We ran DFT (r2SCAN) on Al3Ba [No. 63] and found that its computed energy gap is 0.00 eV.
We ran DD-r2SCANH with spin-orbit coupling on Cs2NiF6 (cesium hexafluoronickelate(IV)) [No. 225] and found that its computed energy gap is 7.89 eV.
When Pb2BeO3 [P321] is calculated with HSE06+D3, the computed energy gap is 2.02 eV.
We ran DD-r2SCANH with spin-orbit coupling on orthorhombic lead magnesium tungstate and found that its computed energy gap is 3.91 eV.
When wülfingite (zinc(II) hydroxide) is calculated with hybrid DFT (HSE06), the computed energy gap is 4.93 eV.
We ran r2SCAN+rVV10 on Ti3InN [Pm-3m] and found that its computed energy gap is 0.00 eV.
We ran hybrid DFT (HSE06) on powellite (calcium molybdate) and found that its computed energy gap is 4.88 eV. In experiments on it, the band gap is 3.79 eV (tetragonal scheelite, powder, UV-vis diffuse reflectance).
When cubic potassium hexabromostannate [No. 225] is calculated with DFT (r2SCAN), the computed energy gap is 1.60 eV.
We ran r2SCAN+rVV10 on Nb2GeSiSb2 [No. 115] and found that its computed energy gap is 0.00 eV.
When MgCsH3 [No. 166] is calculated with hybrid DFT (HSE06), the computed energy gap is 3.68 eV.
We ran DFT (r2SCAN) on AlScLa2O6 [No. 148] and found that its computed energy gap is 4.88 eV.
We ran DFT (r2SCAN) on CuHfGe2 [No. 129] and found that its computed energy gap is 0.00 eV. Measurements on it find a band gap of 0 eV (a metal, no gap).
When NbOCl2F [Cmcm] is calculated with hybrid DFT (HSE06), the computed energy gap is 2.68 eV.
When NaBaSb [P4/nmm] is calculated with r2SCAN+rVV10, the computed energy gap is 0.74 eV.
We ran r2SCAN+rVV10 on K2HfCl6 (potassium hexachlorohafnate) [No. 14] and found that its computed energy gap is 4.65 eV.
We ran r2SCAN+rVV10 on beta-BiCsS2 [No. 14] and found that its computed energy gap is 1.93 eV. Experiment gives BiCsS2 (P21/c) a band gap of 1.43 eV (β, CsSbS2 type).
We ran DFT (r2SCAN) on LiPd2Bi [Fm-3m] and found that its computed energy gap is 0.00 eV.
When Tl2C2O5 [No. 15] is calculated with r2SCAN+rVV10, the computed energy gap is 3.57 eV.
When pyrite-type magnesium peroxide is calculated with hybrid DFT (HSE06), the computed energy gap is 6.35 eV. Experimentally, MgO2 (Pa-3) has an optical gap of 4.41 eV (nanostructure, UV-Vis absorption).
When Li2Ca4O5 [P-3m1] is calculated with DFT (r2SCAN), the computed energy gap is 4.47 eV.
When Hg3PCl3 [P-3m1] is calculated with hybrid DFT (HSE06), the computed energy gap is 2.60 eV.
When ZrSiO4 (zirconium orthosilicate) [No. 141] is calculated with GW (G₀W₀@r2SCAN), the computed energy gap is 7.30 eV. Experiment gives ZrSiO4 (I41/amd) a band gap of 6.5 eV (body-centred tetragonal, approximate experimental value).
When RhTeI [P-3m1] is calculated with vdW-DF-cx, the computed energy gap is 0.00 eV.
When ScAlO3 (scandium aluminate) [No. 148] is calculated with DD-r2SCANH, the computed energy gap is 7.65 eV.